DFT results

Within HSE06@PBE, PtS2 [Fd-3m, no. 227] (in the SnS2 lattice) is found to have a calculated smallest direct gap of 1.870 eV.
When BiBrS (Pnma) is measured, a = 8.02, b = 4.01, c = 9.7 Å (diffraction, on the paper's own axes). When unstrained BiBrS (Pnma) is measured, the density is 6.83 g/cm³ (298 K, X-ray). Within PBE+D3(BJ), demicheleite-(Br) (BiBrS) (under biaxial strain of +1% in the (010) plane) is found to have a lattice constant a of 8.236 Å, a lattice constant b of 4.032 Å, a lattice constant c of 9.806 Å, a density of 6.546 g/cm³, a mean distance to the nearest neighbour of 2.767 Å and a shortest distance from Bi to its first shell of neighbours of 2.630 Å.
I3La5Si5 [C2/m, no. 12] was studied in PBEsol, where its lattice constant a equals 23.84 Å, its lattice constant b equals 4.198 Å, its lattice constant c equals 15.65 Å, its density equals 5.500 g/cm³, its mean distance to the nearest neighbour equals 2.850 Å and its β of the conventional cell equals 110.3 °.
YSi2NbO8 [I-4m2] was studied in HSEsol, where its calculated band gap equals 4.2 eV.
Within PBE, Na5Sb5P6H2 [Cm] (+4.5% shear strain between [100] and [010]) is found to have a calculated smallest direct gap of 0.751 eV.
Within PET-MAD-S 1.6+D3(BJ) (machine-learned potential), AlAs3GaIn [P3m1, no. 156] (remark: without LO-TO splitting) is found to have a highest zone-center phonon of 368 cm⁻¹.
BiC2Nb [P6_3mc, no. 186] (under an applied pressure of 0.5 GPa) was studied in LDA, where its volume equals 18 Å³ per atom.
CHfNSi [R3m, no. 160] was studied in LDA, where its density of states within about 0.2 eV of the Fermi level equals 0.254 states/eV per atom and its mean Fermi velocity equals 6.519 10⁵ m/s.
Nb2O11SrV2 [R-3m, no. 166] was studied in PBE+U, where its lattice constant a equals 5.646 Å and its lattice constant c equals 27.35 Å.
Within HSE06@PBE, Cd6HgPbSe8 [Pm, no. 6] (+1.5% biaxial (001) strain at constant perpendicular cell length) is found to have a calculated smallest direct gap of 1.471 eV.
Nd2NiO4 [I4/mmm, no. 139] was studied in PBE (remark: not the ground state; doubtful), where its density of states within about 0.2 eV of the Fermi level equals 0.512 states/eV per atom and its spin polarisation near the Fermi level equals 49.26 %.
When FeNi3 (Pm-3m) is measured, the saturation moment per atom is 1.2 μB (Cu3Au type, ordered, approximate). awaruite (FeNi3) was studied in PBEsol, where its magnetic moment equals 1.2 μB per atom.
BiInTe [P3m1, no. 156] was studied in PBE (remark: doubtful: it includes the strain energy of another functional's geometry), where its formation energy equals -0.1 eV per atom.
Within PBE, BiGaGeS4 [I-4m2, no. 119] is found to have a formation energy of -0.2 eV per atom.
Within PET-OMat-S (machine-learned potential), YAl5N6 [C2/m] is found to have a volume of 10 Å³ per atom.
Within r²SCAN, a freestanding sheet of AlCl4Li (in the LiGaCl4 lattice) is found to have an electron affinity of 2.8 eV.
Within LDA, Cs2I6Sn double perovskite (remark: doubtful) is found to have a shear modulus (Hill average) of 5.44 GPa, a Young's modulus (Hill average) of 14.96 GPa, an elastic constant C11 of 21.47 GPa, an elastic constant C12 of 18.90 GPa, an elastic constant C44 of 12.64 GPa and a Poisson's ratio (Hill average) of 0.374.
S4VZr [P-6m2, no. 187] (under biaxial strain of -0.5% in the (0001) plane) was studied in r²SCAN, where its density of states within about 0.2 eV of the Fermi level equals 0.156 states/eV per atom, its spin polarisation near the Fermi level equals 23.42 % and its largest spin moment on one atom equals 1.020 μB.
YVO3 [P63/mmc] was studied in PBE, where its magnetic moment equals 0.4 μB per atom.
HfO5Se [Pnma, no. 62] was studied in HSEsol, where its calculated band gap equals 4.4 eV.
Within PBE, RbNiFeAs2 [I-4m2] (on the lattice of KNiFeAs2) is found to have a mean distance to the nearest neighbour of 2.542 Å and a mean distance from the Rb site to its 20 nearest neighbours of 3.712 Å.
MgNb2O6 [P4_2/mnm, no. 136] (under biaxial strain of -0.5% in the (001) plane) was studied in PBEsol, where its hole mass (harmonic mean over directions) equals 1.866 m_e, its energy relative to the unstrained cell equals 0.677 meV/atom and its mean in-plane stress, positive in tension equals -1.563 GPa.
Experiment gives unstrained SiC (P3m1) a volume of 10.33 Å³/atom (diffraction). Within PBEsol, 39R-SiC [R3m] (+3% biaxial strain in the (0001) plane) is found to have a volume of 11 Å³ per atom.
strontianite (SrCO3) [Pnma] (on the lattice of CaCO3) was studied in PBE, where its hole mass (harmonic mean over directions) equals 2.165 m_e.
Within PBEsol, ZnAu2PbSn2 [R3m] is found to have a volume of 24 Å³ per atom.
Within PBE0@PBE, N2SiZn [R3m, no. 160] is found to have a calculated smallest direct gap of 2.717 eV.
Within revPBE, Co4NbTi [F-43m, no. 216] (remark: doubtful: the cell isn't fully relaxed) is found to have a volume of 13 Å³ per atom.
anticotunnite Rb2S was studied in WC, where its calculated band gap equals 2.1 eV.
Al2InN4Sc [P2/m, no. 10] (+2.4% uniaxial strain parallel to [001]) was studied in SCAN, where its volume equals 10 Å³ per atom.
O6Sr2VZr [P4/mmm, no. 123] (under biaxial strain of +4.5% in the (001) plane) was studied in PBE, where its lattice constant a equals 5.925 Å, its lattice constant c equals 3.963 Å, its density equals 4.935 g/cm³, its mean distance to the nearest neighbour equals 2.178 Å, its shortest distance from Sr to its first shell of neighbours equals 2.884 Å and its longest distance from Sr to its first shell of neighbours equals 2.962 Å.
Within PBE, BGaLi4Sb2 [R-3m, no. 166] (under an applied pressure of 3 GPa) is found to have a change in volume of -7.066 %.
Mg3ScGaO6 [R3m] (+1.5% shear strain between [1-100] and [0001]) was studied in r²SCAN, where its electron effective mass equals 0.51 electron masses.